Simulation summary

monoclinic CNZr2 in C2/m, +1.2% biaxial strain parallel to (001) | PW91 | density of states within about 0.2 eV of the Fermi level: 0.269 states/eV per atom
orthorhombic HfTiO4 (hafnium titanate) in Cmmm | r²SCAN+D3(BJ)-ATM | formation energy: -3.5 eV per atom; vs experimental value: HfTiO4 (orthorhombic alpha-PbO2 type, disordered, Pbcn): formation enthalpy = -2034 kJ/mol (powder, 298 K, oxide-melt solution calorimetry with tabulated oxide enthalpies)
hexagonal BiTi3 in P6_3/mmc | SevenNet-l3i5 (machine-learned potential) | formation energy: -0.1 eV per atom
rhombohedral MnS (manganese sulfide) in R-3m, -1.2% biaxial strain parallel to (0001) | PBEsol | lattice constant a: 3.536 Å | lattice constant c: 8.751 Å | density: 4.573 g/cm³ | mean distance to the nearest neighbour: 2.509 Å | shortest distance from Mn to its first shell of neighbours: 2.509 Å | longest distance from Mn to its first shell of neighbours: 2.509 Å; vs experimental value: unstrained MnS (Fm-3m): density = 3990 kg/m³ (298 K)
trigonal CWZr in P3m1, -2.25% biaxial strain parallel to (11-20) | MS2 | calculated band gap: 0.0 eV
trigonal CdO4Zn3 in P3m1 | PBE | lattice constant a: 3.350 Å | lattice constant c: 11.03 Å | density: 5.770 g/cm³ | mean distance to the nearest neighbour: 2.015 Å
CdZnSe2 in P-4m2 | LDA | calculated band gap: 0.5 eV; vs experimental value: CdZnSe2 (alloy, F-43m): band gap = 2.1 eV (experimental value quoted from Adachi's 2009 compilation)
hcp silver in P6_3/mmc, +1.2% biaxial strain parallel to (10-10) | PET-OMat-S (machine-learned potential) | lowest optical phonon at the zone centre (negative if imaginary): 60.68 cm⁻¹